Task: estimate the r2SCAN+U+rVV10 result for K5TiCl8 [Cmmm].
Answer: volume 33 Å^3/atom

Q: What does r2SCAN give for AgCrS2 [R-3m]?
A: The volume is 20 Å^3/atom.
Experiment gives AgCrS2 (R3m) a volume of 17.93 Å³/atom (4 K, diffraction).

Q: What does r2SCAN give for CaZn3F8 [Cm]?
A: The volume is 13 Å^3/atom.

Task: estimate the r2SCAN result for LiCuTe [P4/nmm].
Answer: volume 19 Å^3/atom

Task: estimate the r2SCAN result for Sc6Mg2CN [Fm-3m].
Answer: volume 19 Å^3/atom

Task: estimate the r2SCAN result for InNbF6 [R-3m].
Answer: volume 17 Å^3/atom

Q: What does r2SCAN give for Mn2Ni9Bi [P4/mmm]?
A: The volume is 12 Å^3/atom.

Q: What does r2SCAN give for HfTaMnFe [F-43m]?
A: The volume is 15 Å^3/atom.

Q: What does r2SCAN give for Ba7Zr(BO3)6 [R-3]?
A: The volume is 15 Å^3/atom.

Task: estimate the r2SCAN result for thorutite (ThTi2O6).
Answer: volume 13 Å^3/atom
When it is measured, the volume is 12.84 Å³/atom (diffraction).

Task: estimate the r2SCAN+rVV10 result for K2CdZr3S8 [R3m].
Answer: volume 27 Å^3/atom

Task: estimate the r2SCAN result for SrRhIr2Ga4 [R-3m].
Answer: volume 18 Å^3/atom

Q: What does r2SCAN give for Yb2AmSbO6 [P21/c]?
A: The volume is 14 Å^3/atom.

Q: What does r2SCAN give for Y2RhAu3Ga4 [P-4m2]?
A: The volume is 19 Å^3/atom.

Q: What does r2SCAN give for Hf3Ni2Rh2As4 [Pm]?
A: The volume is 17 Å^3/atom.

Q: What does r2SCAN+rVV10 give for Ba2Au3ZnBi4 [P-4m2]?
A: The volume is 28 Å^3/atom.

Task: estimate the r2SCAN result for CaRhAs2 [Pnma].
Answer: volume 20 Å^3/atom

Task: estimate the r2SCAN result for VGa [P21/m].
Answer: volume 14 Å^3/atom

Q: What does r2SCAN give for FrCr5S8 [C2/m]?
A: The volume is 20 Å^3/atom.

Q: What does r2SCAN give for Ca6Ag3Zn [P21/m]?
A: The volume is 30 Å^3/atom.

Task: estimate the r2SCAN result for NiRh4Ir [Cmc21].
Answer: volume 13 Å^3/atom

Q: What does r2SCAN give for RhPt2Zn [Cmmm]?
A: The volume is 14 Å^3/atom.

Task: estimate the r2SCAN result for Li3Tl2RhO6 [C2/m].
Answer: volume 11 Å^3/atom

Q: What does r2SCAN give for V4CrRu3 [Pmmm]?
A: The volume is 13 Å^3/atom.

Task: estimate the r2SCAN+rVV10 result for KAgS2 [C2/c].
Answer: volume 26 Å^3/atom

Q: What does r2SCAN+U give for Li5VO(PO4)2 [Ibam]?
A: The volume is 10 Å^3/atom.

Q: What does r2SCAN give for NaAu(NO3)4 [P21/c]?
A: The volume is 13 Å^3/atom.

Q: What does r2SCAN give for perovskite-type LuRh3B?
A: The volume is 14 Å^3/atom.
Experimentally, it has a volume of 13.99 Å³/atom (diffraction).

Q: What does r2SCAN give for Sr2Cu2Al3 [C2/m]?
A: The volume is 22 Å^3/atom.

Q: What does r2SCAN give for MnZn7 [Fm-3m]?
A: The volume is 14 Å^3/atom.

Task: estimate the r2SCAN+rVV10 result for Na3Tm2ScTe6 [C2/m].
Answer: volume 30 Å^3/atom

Q: What does r2SCAN+rVV10 give for KGaHfCl6 [P-31c]?
A: The volume is 29 Å^3/atom.